Computed values

| compound | space group | case | measured | theory | result |
|---|---|---|---|---|---|
| PbZrO3 | P4mm, #99 | - | PbZrO3 (Pbam): volume 14.27 Å³/atom (100 K, diffraction) | GGA-PBE | volume 15 Å^3/atom |
| AgPd2FeO4 | C2/m, #12 | biaxially strained by -3% in the (001) plane | - | GGA-PBEsol | cell length a 11.63 angstrom; b 2.724 angstrom; cell length c 6.117 angstrom; ρ_calc 7.600 g/cm3; average nearest-neighbor distance 1.919 angstrom; minimum first-shell coordination distance d_min of Fe 1.863 angstrom |